We ran GGA-PBEsol on Cr2Rh9Co (space group P4/mmm) and found that its N(E) within ~0.4 eV of EF is 1.164 states/eV per atom, its spin polarisation in the vicinity of the Fermi level is 8.27 % and its highest spin moment of any atom is 1.550 μ_B.
When TaRhP (space group P31m, No. 157) is calculated with r²SCAN (remark: doubtful: the average over energy may be far from the value at the Fermi level itself, and can even change the other way), the N(E) within ~0.4 eV of EF is 0.482 states/eV per atom.
We ran r²SCAN on Sr3CoZnO6 (space group R-3c, No. 167) and found that its N(E) within ~0.4 eV of EF is 0.263 states/eV per atom, its spin polarisation in the vicinity of the Fermi level is -96.47 % and its highest spin moment of any atom is 0.747 μ_B.
When Ti2CAs (space group R-3m) is calculated with GGA-PBEsol, the N(E) within ~0.4 eV of EF is 0.642 states/eV per atom.
When a neutral Co vacancy in Co4SnSb12 (space group Im-3) (34-atom cell) is calculated with r²SCAN, the N(E) within ~0.4 eV of EF is 0.373 states/eV per atom.
We ran GGA-PBEsol on a neutral Al(Cu) center in CoCuAl2 (space group Fm-3m, No. 225) (supercell of 32 atoms) and found that its N(E) within ~0.4 eV of EF is 0.488 states/eV per atom.
We ran PBEsol+D3 on Bi substituting for Si (site 8 of 8) in Si4CGe3 (space group Pmm2) (12.5% Bi) and found that its N(E) within ~0.4 eV of EF is 0.227 states/eV per atom.
When Cr substituting for Mo in Ta6NbMo (space group Cmmm) (1 in 4) is calculated with GGA-PBEsol, the N(E) within ~0.4 eV of EF is 1.237 states/eV per atom.
When a Pd(Sn) center in Cu3Sn (space group P6_3/mmc, No. 194) (1 in every 6 substituted) is calculated with HSE, the N(E) within ~0.4 eV of EF is 0.227 states/eV per atom.
When a neutral Va(Ti) center (site 2 of 2) in Hf3Ti2VN6 (space group P3m1, No. 156) (supercell of 48 atoms) is calculated with TM (remark: doubtful: the cells may differ in a second way, such as a distortion that only some of them made, so their differences needn't come from the stated change), the N(E) within ~0.4 eV of EF is 0.375 states/eV per atom.
We ran GGA-PBEsol on TaB (space group P2_1/m, No. 11) and found that its N(E) within ~0.4 eV of EF is 0.217 states/eV per atom.
When a neutral Va(La) center in LaRhPd2Al4 (space group R-3m, No. 166) (supercell of 32 atoms) is calculated with r²SCAN+SOC, the N(E) within ~0.4 eV of EF is 0.422 states/eV per atom.
Experiment gives Ni3Al (Pm-3m) an ordered moment of 0.075 μB (cubic Cu3Au type (L1_2), for Ni, magnetisation). We ran GGA-PBEsol on L12 Ni3Al and found that its N(E) within ~0.4 eV of EF is 0.965 states/eV per atom, its spin polarisation in the vicinity of the Fermi level is -23.79 % and its highest spin moment of any atom is 0.240 μ_B.
We ran HSE on Mn substituting for Ni in V7Ni (space group I4/mmm) (1 in 4) and found that its N(E) within ~0.4 eV of EF is 0.776 states/eV per atom.
When a neutral Va(Ta) center in SrTaIr (space group P4/nmm, No. 129) (supercell of 24 atoms) is calculated with r²SCAN, the N(E) within ~0.4 eV of EF is 0.767 states/eV per atom.
When a neutral In(Ti) center in InMnTiS3 (space group Cmcm, No. 63) (supercell of 36 atoms) is calculated with GGA-PBEsol (remark: not the ground state), the N(E) within ~0.4 eV of EF is 0.531 states/eV per atom, the spin polarisation in the vicinity of the Fermi level is -29.37 %, the total spin moment per cell is 16.81 μ_B and the highest spin moment of any atom is 2.865 μ_B.
When HfRh2Ag (space group P4/mmm) is calculated with SG4, the N(E) within ~0.4 eV of EF is 0.850 states/eV per atom.
When Ag5Sn (space group R32, No. 155) is calculated with HSE, the N(E) within ~0.4 eV of EF is 0.243 states/eV per atom.
We ran LDA on a neutral H(i) center in BaIrRhB2 (space group I-4m2, No. 119) (supercell of 25 atoms) and found that its N(E) within ~0.4 eV of EF is 0.282 states/eV per atom.
When Au substituting for Ta (site 1 of 2) in 4Hb-TaSe2 (space group P63/mmc) (25% Au) is calculated with HSE06+D3(BJ), the N(E) within ~0.4 eV of EF is 0.512 states/eV per atom.
We ran r²SCAN on Sc9ZrAl2 (space group P4/mmm, No. 123) and found that its N(E) within ~0.4 eV of EF is 1.246 states/eV per atom.
We ran MVS on an O(N) center (site 4 of 8) in ZrTiV2N4 (space group R3m, No. 160) (dopant: O, 12.5%) and found that its N(E) within ~0.4 eV of EF is 0.600 states/eV per atom.
We ran GGA-PBEsol on a neutral Va(Mn) center in ZrMnRh2 (space group P4/mmm, No. 123) (supercell of 32 atoms) (remark: not the ground state) and found that its N(E) within ~0.4 eV of EF is 0.585 states/eV per atom, its spin polarisation in the vicinity of the Fermi level is 9.14 % and its total spin moment per cell is 31.97 μ_B.
When C substituting for B (site 4 of 4) in W3CrB4 (space group P1) (1 in 16) is calculated with HSE (remark: doubtful: the cell isn't fully relaxed), the N(E) within ~0.4 eV of EF is 0.296 states/eV per atom.